Simulation summary

We ran HSE06 on orthorhombic RbZnAuS₂ in Cmme and found that its calculated bandgap energy is 2.7 eV.
We ran HSE06 on monoclinic LiSi₂P₃ in Cc and found that its calculated bandgap energy is 1.5 eV.
We ran HSE06 on monoclinic InGaAl₂O₆ in C2/c and found that its calculated bandgap energy is 3.5 eV.
We ran HSE06 on monoclinic CdBe₂Se₃ in Cc and found that its calculated bandgap energy is 3.3 eV.
When monoclinic SrCr₂O₆ in C2/m is calculated with r2SCAN+U, the calculated bandgap energy is 0.7 eV.
We ran DD-r2SCANH with spin-orbit coupling on orthorhombic AgCd₂InS₄ in Pmn2₁ and found that its calculated bandgap energy is 2.3 eV.
We ran DD-RSH-CAM with spin-orbit coupling on wolframite-type ScTaO₄ and found that its calculated bandgap energy is 7.0 eV.
When Cr2Se3 in P-31c is calculated with r²SCAN, the calculated bandgap energy is 0.0 eV.
We ran r²SCAN on ThSiTe in I4/mmm and found that its calculated bandgap energy is 0.0 eV.
When MgSc2Se4 (Fd-3m) is measured, the optical gap is 2.3 eV (a weak edge, below a stronger one near 2.8 eV, at 295 K, from a Tauc plot of absorption, on a powder). When spinel MgSc₂Se₄ is calculated with DD-r2SCANH with spin-orbit coupling, the calculated bandgap energy is 2.3 eV.
When RaMn2P2 in I4/mmm is calculated with HSE06, the calculated bandgap energy is 1.1 eV.
When rhombohedral Y₄BiTe₃ in R3̄m is calculated with r2SCAN+D4, the calculated bandgap energy is 0.0 eV.
When Sr3Pt2 in R-3 is calculated with r2SCAN+rVV10, the calculated bandgap energy is 0.0 eV.
When Dy2O3 (Ia-3) is measured, the band gap is 4.8 eV. We ran PBE0 on Dy2O3 in P-3m1 (remark: 4f levels left out) and found that its calculated bandgap energy is 6.5 eV.
As measured, BaAg2SnS4 (I222) has a band gap of 1.77 eV (orthorhombic, single crystal). We ran DD-RSH-CAM with spin-orbit coupling on BaAg2SnS4 in I222 and found that its calculated bandgap energy is 1.8 eV.
When monoclinic Y₂ZrO₅ in C2/c is calculated with DD-r2SCANH with spin-orbit coupling, the calculated bandgap energy is 5.9 eV.
In experiments on PbSe (Fm-3m), the band gap is 0.27 eV (cubic, 300 K). We ran rev-vdW-DF2 on rock salt PbSe in Fm3̄m and found that its calculated bandgap energy is 0.3 eV.
We ran an optimally tuned hybrid with spin-orbit coupling on hexagonal NaBeSb in P6₃/mmc and found that its calculated bandgap energy is 1.5 eV.
When tetragonal CsTbTe₄ in P4/nbm is calculated with HSE06 (remark: 4f levels left out), the calculated bandgap energy is 0.7 eV.
We ran r2SCAN+rVV10 on tetragonal AgIn₂PS₂ in I4̄m2 and found that its calculated bandgap energy is 0.6 eV.
When monoclinic SmTiO₃Cl in C2/m is calculated with HSE06 (remark: 4f levels left out), the calculated bandgap energy is 5.0 eV.
When CaTi2SnO6 in Pmn21 is calculated with DD-r2SCANH with spin-orbit coupling, the calculated bandgap energy is 2.1 eV.
When tetragonal ScTi₃As₂ in I4mm is calculated with r2SCAN+rVV10, the calculated bandgap energy is 0.0 eV.
When rhombohedral Sc₂Zr₅O₁₃ in R3 is calculated with an optimally tuned hybrid with spin-orbit coupling, the calculated bandgap energy is 6.0 eV.